First-principles data

a LiBaP(11-22) slab (P-6m2, No. 187) was studied in the study of adsorption in HSE06+D4 (starting from r2SCAN's structures), where its adsorption energy of CO by HSE06+D4 equals -0.98 eV.

Experimentally, GaAsO4 (P3121) has a volume of 13.63 Å³/atom (293 K, diffraction). Within r2SCAN+rVV10, GaAsO<sub>4</sub> (Pnma, No. 62) is found to have a volume of 11.1 Å³/atom.